DFT results

According to r2SCAN+D3(BJ)-ATM, Cd3HgS2Se2 (R3m, no. 160) has a volume per atom of 26.9 A^3/atom.

At the OFR2 level, Ti5Mo3 (Pmm2) shows a volume per atom of 16.1 A^3/atom.

At the r2SCAN+SOC level, AcGaF6 (R-3m, no. 166) shows a volume per atom of 12.8 A^3/atom.

According to DFT-HSE06, Gd3GaO6 (Cm, no. 8) has a volume per atom of 15.5 A^3/atom. When Gd3GaO6 (Cmc21) is measured, the volume is 13.90 Å³/atom (293 K, diffraction).

At the HISS level, Sc2CuGa3 (P3m1, no. 156) shows a volume per atom of 17.2 A^3/atom.

At the N12 level, InAlPAs (R3m, no. 160) (+1% (0001) biaxial strain) shows a volume per atom of 23.9 A^3/atom.

According to DFT (LDA), InGaAl2P2Sb2 (P2, no. 3) has a volume per atom of 25.0 A^3/atom.

According to DFT-PBEsol, Ti4CN (I-4m2) has a volume per atom of 12.7 A^3/atom.